Computed values

Formula  Space group  expt.  Method  Result
LiGaO2  Pna21  electronic permittivity 2.9 (along b, spectroscopic ellipsometry)  r2SCAN0  electronic permittivity 2.88
ferruccite (NaBF4)  Cmcm  volume 12.11 Å³/atom (diffraction)  r2SCAN  volume 12 Å³ per atom